DFT results

formula	space group	system	theory	result	measured
Al	Pm-3n	-	EAM (force field)	atomic volume 16.2 Å3/atom	Al (Fm-3m): volume 16.41 Å³/atom (diffraction)
Ti2Co	I4/mmm	+1.2% uniaxial strain along [110]	HSE03	calculated bandgap energy 0.00 eV	unstrained Ti2Co (Fd-3m): band gap 0 eV (a metal, no gap)
Li2PtCl6	Fm-3m	-	rSCAN	calculated smallest valence-to-conduction band gap at the same k-point 2.005 eV	-
C4H12CdI2N4Se4	Fdd2	-	LDA	calculated smallest valence-to-conduction band gap at the same k-point 1.969 eV	-